Simulation summary

Crystal, Space group, Case, Theory, Calculated band gap Eg [eV], lab value
BGaP₂, "P-4m2, No. 115", -, MS2, 0.7, -
Ni₃Cu₃Sn₂, "P-6m2, No. 187", -, AM05, 0.0, -
InAlO₃, "R3m, No. 160", under biaxial strain of -1% in the (0001) plane, HSE06@PBE, 4.0, -
MgO (magnesium oxide), -, +0.8% [001] uniaxial strain, HSE06@PBE, 6.5, "unstrained MgO (rock salt, Fm-3m): band gap = 7.83 eV"